{"compound": "NaCl-type lanthanum monotelluride", "method": "CHGNet 0.3.0 (machine-learned potential)", "bulk modulus [GPa]": 53, "expt.": "bulk modulus = 60.6 GPa"}
{"compound": "monoclinic SrLa2HfO6", "space_group": "P21/c", "method": "MACE-MPA-0 (machine-learned potential)", "bulk modulus [GPa]": 106}
{"compound": "wurtzite-stannite silver zinc tin sulfide", "method": "DFT (PBEsol)", "bulk modulus [GPa]": 65}
{"compound": "trigonal In2AlP2As", "space_group": "P3m1", "method": "MACE-MPA-0 (machine-learned potential)", "bulk modulus [GPa]": 72}
{"compound": "trigonal AlB2N2P", "space_group": "P3m1", "method": "MACE-MPA-0 (machine-learned potential)", "bulk modulus [GPa]": 211}
{"compound": "CoPt2Ni", "space_group": "Cmmm", "method": "EAM (force field)", "bulk modulus [GPa]": 224}
{"compound": "arsenolite (arsenic(III) oxide)", "space_group": "Fd-3m", "method": "rev-vdW-DF2", "bulk modulus [GPa]": 14, "expt.": "bulk modulus = 10.78 GPa (high-pressure XRD)"}
{"compound": "Zn2HgS3", "space_group": "P3m1", "method": "Stillinger-Weber (force field)", "bulk modulus [GPa]": 85}
{"compound": "VZrC2", "space_group": "P4/mmm", "system": "on the lattice of HfZrC2", "method": "MACE-MPA-0 (machine-learned potential)", "bulk modulus [GPa]": 112}
{"compound": "Zn2SSe", "space_group": "P3m1", "method": "Stillinger-Weber (force field)", "bulk modulus [GPa]": 81}
{"compound": "monoclinic Cs4AgF5", "space_group": "C2/m", "method": "SevenNet-l3i5 (machine-learned potential)", "bulk modulus [GPa]": 6}
{"compound": "InNbO2S2", "space_group": "Cmmm", "method": "PET-MAD-S 1.6 (machine-learned potential)", "bulk modulus [GPa]": 125}